First-principles data

When V₂S₅ (vanadium pentasulfide) in P2₁/m, #11 is calculated with rev-vdW-DF2, the D(E) averaged from about 0.4 eV below to about 0.4 eV above EF is 0.254 states/eV per atom.
When C₆H₆F₈O₆ in C2/c, #15 (P = 3 GPa) is calculated with rVV10 (remark: doubtful: the cell may not be fully relaxed), the calculated band-gap energy is 4.58 eV.
We ran LDA on Mn₃Sn intermetallic in P6₃/mmc, #194 (sheared by +3.6% between the [0001] and [1-100] axes) and found that its D(E) averaged from about 0.2 eV below to about 0.2 eV above EF is 1.448 states/eV per atom, its spin polarisation near the Fermi level is 54.56 % and its max. atomic spin moment ms is 1.426 Bohr magnetons. Measurements on unstrained Mn3Sn (P63/mmc) find an ordered moment of 3 μB (for Mn, by neutron diffraction).
When VNbFe₄ intermetallic in F-43m, #216 is calculated with rMS-RPBEl (remark: doubtful), the net spin moment is 0.76 μB per atom.
We ran HSE06 on chalcopyrite ZnSnN2 in I-42d and found that its calculated direct band gap is 1.175 eV.
When alpha-tetrathiafulvalene (C₆H₄S₄) (P = 4 GPa) is calculated with rVV10, the lowest ω_opt(Γ) (< 0 if imaginary) is 57.55 cm^-1.
We ran PBEsol on Nb₂NiAl₃ intermetallic in P6₃/mmc, #194 ((10-10) in-plane biaxial strain of +1.2%) and found that its mean atomic volume is 14.8 Å³/atom.
When infinite-layer LaNiO₂ is calculated with PBEsol, the D(E) averaged from about 0.2 eV below to about 0.2 eV above EF is 0.316 states/eV per atom, the average Fermi velocity is 4.861 10⁵ m/s, the spin polarisation near the Fermi level is -8.76 % and the max. atomic spin moment ms is 0.119 Bohr magnetons.